[r2SCAN+rVV10] Ba11Te9Cl4 (space group R-3m): volume = 40.6 Å³ per atom
[r²SCAN] LiCl·H2O (space group P2/c): volume = 11.1 Å³ per atom [observed: LiH2ClO (Cmcm): volume 11.10 Å³/atom (diffraction)]
[LDA] CdSc2O4 (space group Fd-3m): volume = 12.4 Å³ per atom
[r²SCAN] Zn2Cu2S3 (space group P3m1): volume = 17.9 Å³ per atom
[r²SCAN] ScLuN2 (space group R-3m): volume = 12.3 Å³ per atom
[r²SCAN] Rb2Li3GaO4 (space group Ibam): volume = 13.5 Å³ per atom
[r²SCAN] AlLiS2 (space group F-43m): volume = 19.6 Å³ per atom
[r2SCAN+rVV10] Al4Ba5Si4H6 (space group R3m): volume = 20.9 Å³ per atom
[r²SCAN] ThBe2N2 (space group P-3m1): volume = 10.2 Å³ per atom
[PBE] AlPtLi2 (space group F-43m): volume = 13.8 Å³ per atom [observed: volume 13.47 Å³/atom (diffraction)]
[r²SCAN] HfNF (space group Fddd): volume = 12.4 Å³ per atom
[r2SCAN+rVV10] InLaF6 (space group P21/m): volume = 14.5 Å³ per atom